Formula & Space group & Case & Functional & Calculated energy band gap [eV] & lab value \\
\hline
manganese orthotellurate & R3̄ & - & HSEsol & 1.93 & optical gap = 2.6 eV (from a plot for an indirect gap, at room temperature, by diffuse reflectance, on a powder) \\
Xe & Im-3m & at 0.5 GPa & HISS & 7.87 & Xe (Fm-3m) at ambient pressure: band gap = 9.28 eV (experimental value quoted from Haensel et al.) \\
ordered Be₂ZnSe₂.₅Te₀.₅ & P3m1 & -0.5% biaxial strain in the (0001) plane & GW (G₀W₀@HSE06) & 3.46 & - \\
PbGe₇SeTe₇ & Cm & -4.5% uniaxial strain along [100] & DFT (PBEsol) & 0.24 & - \\
1T-Nb2CS2 & P-3m1 & at 0.5 GPa & HSE06+D3(BJ) & 0.00 & Nb2CS2 (MXene) at ambient pressure: band gap = 0 eV (a metal, no gap) \\
CoCu2Sb8 & P-1 & - & DFT (r2SCAN) & 0.00 & - \\
Ru2Si & Fm-3m & - & hybrid DFT (HSE06) & 0.00 & - \\
Hf₃ScBi₂ & P4̄m2 & - & hybrid DFT (HSE06) & 0.00 & - \\
Ga₃Al₃Sb₂PAs₃ & Cm & - & GW (G₀W₀@r2SCAN) & 1.55 & - \\
SiSe2 & Ibam & -1.5% uniaxial strain along [100] & N12 & 2.03 & unstrained SiSe2 (phase not stated): band gap = 2.4 eV \\
calcium ferrite-type CaAl₂O₄ & Pnma & at 8 GPa & LC-ωPBE & 12.68 & - \\
WMoO6 & - & sheet & hybrid DFT (HSE06) & 2.45 & - \\